rock-salt SnTe (Fm-3m) (+3% biaxial strain in the (001) plane) was studied in PBEsol, where its atomic volume equals 32.9 Å³/atom. When unstrained SnTe (Fm-3m) is measured, the volume is 31.55 Å³/atom (diffraction).

Within PET-OMat-S (machine-learned potential), CuPt-ordered In$_2$AsSb (R3m) (+1.6% isotropic strain within the (11$\bar{2}$0) plane) is found to have an atomic volume of 33.8 Å³/atom.

HfZrO4 (Pc) (-2.4% uniaxial strain along [001]) was studied in PBEsol, where its atomic volume equals 11.0 Å³/atom.

trigonal CdZn$_5$Te$_6$ (P3m1) was studied in PET-OMAD-S (machine-learned potential), where its atomic volume equals 29.0 Å³/atom.

hexagonal HfZrTiN$_3$ (P$\bar{6}$m2) (+0.5% isotropic strain within the (0001) plane) was studied in PET-OMAD-S (machine-learned potential), where its atomic volume equals 10.9 Å³/atom.

Within PBEsol, SiC (P3m1) is found to have an atomic volume of 10.3 Å³/atom. Experimentally, SiC (R3m) has a volume of 10.35 Å³/atom (diffraction).

Within LDA, tetragonal Ni$_2$SiGe (P4/mmm) is found to have an atomic volume of 11.6 Å³/atom.

Within LDA, rhombohedral Pb$_2$Si$_3$C$_3$Sn$_2$ (R3m) is found to have an atomic volume of 17.7 Å³/atom.

tetragonal LiNiO$_2$ (P4/mmm) was studied in PET-OMat-S (machine-learned potential), where its atomic volume equals 8.5 Å³/atom.

Within AM05, rhombohedral AgCuCl$_2$ (R3m) (3 GPa) is found to have an atomic volume of 20.4 Å³/atom.

Within PET-OMat-S (machine-learned potential), orthorhombic TiTaNbN$_3$ (Imm2) is found to have an atomic volume of 10.5 Å³/atom.

Within SevenNet-l3i5 (machine-learned potential), tetragonal Ag$_2$PdPbO$_4$ (I$\bar{4}$m2) is found to have an atomic volume of 14.3 Å³/atom.

Within PET-OMat-S (machine-learned potential), orthorhombic CoPtNiAl$_3$ (Amm2) is found to have an atomic volume of 12.9 Å³/atom.

Within r²SCAN, cubic V (Im$\bar{3}$m) is found to have an atomic volume of 13.3 Å³/atom. Experiment gives it a volume of 13.85 Å³/atom (diffraction).

tetragonal Ba$_2$HfS$_4$ (I4/mmm) (+0.75% isotropic strain within the (100) plane) was studied in PET-MAD-S 1.6 (machine-learned potential), where its atomic volume equals 27.9 Å³/atom.

Within PET-OMat-S (machine-learned potential), Al3PAs2 (P3m1) is found to have an atomic volume of 22.6 Å³/atom.